DFT results

According to HSE06, Rh5Au (space group P4/mmm) (on the lattice of Pt5Au) has a computed energy gap of 0.00 eV.
In experiments on Y2S3 (P21/m), the volume is 23.57 Å³/atom (293 K, diffraction). At the r2SCAN level, Y2S3 (space group Fddd) shows a cell volume per atom of 26.1 Å3/atom.
When FeSn2 (I4/mcm) is measured, the volume is 18.97 Å³/atom (diffraction). According to HSE06, tetragonal intermetallic FeSn2 (space group I4/mcm, tetragonal) (remark: not the ground state) has a cell volume per atom of 20.2 Å3/atom.
At the PET-MAD-S 1.6 (machine-learned potential) level, triclinic Zn3CdAl2P2N8 (space group P1, triclinic) shows a lowest optical phonon frequency at Γ (imaginary shown as negative) of 109.4 cm^-1.
In experiments on WS2 (R3m), the volume is 17.74 Å³/atom (diffraction). According to GFN1-xTB (tight binding), 3R-WS2 (space group R3m, rhombohedral) (remark: doubtful: it relaxed to a cell whose proportions differ from the given one's by over 8%) has a cell volume per atom of 16.9 Å3/atom.
According to HSE06, orthorhombic In3GaP3As (space group Amm2, orthorhombic) (biaxial ε∥ = +1%, (001) plane) has a lowest optical phonon frequency at Γ (imaginary shown as negative) of 56.25 cm^-1.
At the r2SCAN level, tetragonal HgSn4SeTe4 (space group I4mm, tetragonal) (remark: doubtful: the cells may differ in a second way, such as a distortion that only some of them made, so their differences needn't come from the stated change; without LO-TO splitting) shows a highest-frequency Γ mode without LO–TO splitting of 140 cm^-1.
According to HSE06, InGa3AlAs5 (space group R3m) has a lowest optical phonon frequency at Γ (imaginary shown as negative) of 40.71 cm^-1.